{"formula": "NdB6", "sg": "Pm-3m, No. 221", "experiment": "C11 = 469 GPa (single crystal, 200 K, ultrasonic), C12 = 73 GPa (single crystal, 200 K, ultrasonic)", "xc": "vdW-DF2", "G (polycrystalline average) [GPa]": 107, "tensile modulus (isotropic) [GPa]": 265, "polycrystalline Poisson's ratio ν": 0.235, "C11 [GPa]": 432, "C12 [GPa]": 33.9, "C13 [GPa]": 33.9}
{"formula": "Cu2Cs3I5", "sg": "Pnma, No. 62", "experiment": "volume = 42.57 Å³/atom (diffraction)", "xc": "vdW-DF3-opt2", "cell volume per atom [Å³ per atom]": 40.9}
{"formula": "La4Ni3O10", "sg": "Cmce", "xc": "r²SCAN+D3", "magnetic moment [μB/atom]": 0.24}
{"formula": "IrO2", "sg": "P42/mnm", "experiment": "a = 4.49, c = 3.14 Å (rutile)", "xc": "r²SCAN+D3", "unit cell dimension a [Å]": 4.476, "cell parameter along the c axis [Å]": 3.158}
{"formula": "MnSO4", "sg": "Cmcm, No. 63", "experiment": "volume = 12.09 Å³/atom (diffraction)", "xc": "AM05", "cell volume per atom [Å³ per atom]": 12.2}
{"formula": "KSbSe2", "sg": "P-1, No. 2", "xc": "LDA", "formation energy per atom [eV per atom]": -0.68}
{"formula": "Ba2InSbSe5", "sg": "Cmc21", "experiment": "band gap = 1.92 eV (powder)", "xc": "LDA", "calculated E_g [eV]": 0.68}
{"formula": "cubic ZrBaO3", "experiment": "a = 4.193 Å (cubic perovskite)", "xc": "r2SCAN", "unit cell dimension a [Å]": 4.205}